Calculated properties

Experimentally, Ga2O3 (beta, monoclinic, C2/m) has a highest zone-centre phonon of 767.3 cm⁻¹ (293 K, polarized micro-Raman). PET-OMat-S (machine-learned potential) predicts that Ga$_2$O$_3$ (C2/m) (remark: without LO-TO splitting) has a top zone-centre optical mode of 687 cm⁻¹.
DFT (r2SCAN) predicts that MnCuF6 (R-3) (on the lattice of MnAgF6) has a DOS near E$_F$ (about ±0.2 eV) of 0.456 states/eV per atom, a spin polarization near the Fermi level of -100 % and a maximum local spin moment of 2.568 μ_B.